{"formula": "Ba2CaRuSe6", "sg": "I4/m", "xc": "mBEEF", "largest spin moment on one atom [μB]": 0.000}
{"formula": "francium osmium fluoride (FrOsF6)", "sg": "R-3m, rhombohedral", "case": "-2% biaxial strain in the (10-10) plane", "xc": "r²SCANh", "largest spin moment on one atom [μB]": 1.706, "energy relative to the unstrained cell [meV/atom]": 1.585, "mean in-plane stress, positive in tension [GPa]": -0.674}
{"formula": "ScSbNi2O6", "sg": "R3, rhombohedral", "case": "-1.5% biaxial strain in the (11-20) plane", "xc": "vdW-DF2", "remark": "not the ground state", "largest spin moment on one atom [μB]": 1.580, "experiment": "unstrained ScSbNi2O6 (R3): ordered moment 1.72 μB (for Ni, 4 K, neutron powder diffraction)"}
{"formula": "cadmium manganese tin oxide (CdMn2SnO6)", "sg": "R3, rhombohedral", "xc": "mBEEF", "largest spin moment on one atom [μB]": 4.380}
{"formula": "NiYScSiO6", "sg": "R3, rhombohedral", "xc": "SCAN", "largest spin moment on one atom [μB]": 1.672}
{"formula": "Cu2MnI4", "sg": "I-42m", "case": "on the lattice of Cu2CoI4", "xc": "TASK", "largest spin moment on one atom [μB]": 4.496}
{"formula": "FeScF6", "sg": "R-3", "xc": "LDA+U", "largest spin moment on one atom [μB]": 4.243}
{"formula": "TiWS2Te2", "sg": "P-6m2, hexagonal", "xc": "optPBE-vdW", "largest spin moment on one atom [μB]": 0.108}
{"formula": "1T-VS2", "case": "+1.12% shear strain between [11-20] and [0001]", "xc": "HSE12", "largest spin moment on one atom [μB]": 1.186}
{"formula": "strontium iron osmium oxide (SrFeOsO6)", "sg": "P312, trigonal", "xc": "PBEsol+U", "largest spin moment on one atom [μB]": 3.560}
{"formula": "AcCuSeO6", "sg": "P312, trigonal", "case": "on the lattice of AcCuTeO6", "xc": "PBEsol", "remark": "doubtful: two programs disagree under PBEsol", "largest spin moment on one atom [μB]": 0.874}
{"formula": "CuCl3", "sg": "C2/m", "case": "-2.4% uniaxial strain along [001]", "xc": "HSE06+D3(BJ)", "largest spin moment on one atom [μB]": 0.775}
{"formula": "sodium molybdenum aluminum fluoride (NaMoAl2F6)", "sg": "Fm-3m, cubic", "xc": "optB86b-vdW", "largest spin moment on one atom [μB]": 2.563}
{"formula": "CaMnSe2O8", "sg": "C2/m, monoclinic", "xc": "HSE06", "largest spin moment on one atom [μB]": 4.416}
{"formula": "InSnCrF6", "sg": "P3", "xc": "HSE06", "largest spin moment on one atom [μB]": 2.595}
{"formula": "barium lanthanum ruthenium oxide (Ba2LaRuO6)", "sg": "P-1, triclinic", "case": "+1% biaxial strain in the (100) plane, other dimensions held", "xc": "HSE06", "remark": "not the ground state", "largest spin moment on one atom [μB]": 1.899, "energy relative to the unstrained cell [meV/atom]": 2.776, "mean in-plane stress, positive in tension [GPa]": 2.799, "experiment": "unstrained Ba2LaRuO6 (P-1): ordered moment 1.96 μB (powder, for Ru, neutron diffraction)"}
{"formula": "cesium nickel fluoride (Cs2NiF5)", "sg": "P4/mmm, tetragonal", "case": "-1.2% uniaxial strain along [001]", "xc": "sX-LDA", "largest spin moment on one atom [μB]": 1.242}
{"formula": "chromium aluminum sulfide (CrAlS3)", "sg": "Cmc2_1, orthorhombic", "xc": "DD-r²SCANH", "largest spin moment on one atom [μB]": 2.951}
{"formula": "Ca2VO3", "sg": "Immm", "case": "-1.6% uniaxial strain along [010]", "xc": "HLE16", "largest spin moment on one atom [μB]": 2.873}
{"formula": "MoN2F4", "sg": "P-1", "case": "at 4 GPa", "xc": "r²SCAN+rVV10", "largest spin moment on one atom [μB]": 1.199}
{"formula": "CuF3", "sg": "C2/m", "case": "-0.8% biaxial strain in the (001) plane", "xc": "PBEsol+D3(BJ)", "largest spin moment on one atom [μB]": 0.147}
{"formula": "strontium chromium fluoride (SrCrF6)", "sg": "R-3, rhombohedral", "xc": "r²SCAN", "largest spin moment on one atom [μB]": 1.723}
{"formula": "vanadium molybdenum selenide (VMoSe4)", "sg": "P-6m2, hexagonal", "xc": "r²SCAN+rVV10", "largest spin moment on one atom [μB]": 1.095}
{"formula": "Ti-Rh-Co compound Ti3RhCo2", "sg": "P4/mmm, tetragonal", "xc": "HSE06", "remark": "doubtful", "largest spin moment on one atom [μB]": 1.815}
{"formula": "Ag-Pd-Ni compound Ag3PdNi", "sg": "P2/m, monoclinic", "case": "at 8 GPa", "xc": "LDA", "remark": "doubtful", "largest spin moment on one atom [μB]": 0.000}
{"formula": "calcium manganese fluoride (CaMnF6)", "sg": "R-3, rhombohedral", "xc": "HSE06", "largest spin moment on one atom [μB]": 2.646}
{"formula": "Mn-Co-Al compound Mn2CoAl", "sg": "F-43m, cubic", "case": "+3% shear strain between [110] and [001]", "xc": "HSE06", "remark": "doubtful: the run may have ended in a false, metastable or unconverged electronic or spin state", "largest spin moment on one atom [μB]": 3.813}
{"formula": "Fe2BiSbO8", "sg": "Immm, orthorhombic", "case": "+2.4% uniaxial strain along [100]", "xc": "PBEsol", "largest spin moment on one atom [μB]": 1.809, "energy relative to the unstrained cell [meV/atom]": 4.606, "uniaxial stress, positive in tension [GPa]": 5.477}
{"formula": "double perovskite La2FeCoO6", "sg": "R-3, rhombohedral", "xc": "optB88-vdW+SOC", "largest spin moment on one atom [μB]": 3.572, "largest orbital moment on one atom, in size [μB]": 0.041}
{"formula": "nickel tungsten oxide (NiWO4)", "sg": "P2/c, monoclinic", "xc": "HSE06", "remark": "not the ground state", "largest spin moment on one atom [μB]": 1.757, "experiment": "ordered moment 2.25 μB (single crystal, for Ni, single-crystal neutron diffraction)"}
{"formula": "Pt3Ni2Au", "sg": "P4/mmm", "xc": "HSE06", "largest spin moment on one atom [μB]": 1.331}
{"formula": "GdOBr", "sg": "P4/nmm, tetragonal", "xc": "PBEsol+SOC", "largest spin moment on one atom [μB]": 6.708, "largest orbital moment on one atom, in size [μB]": 0.017}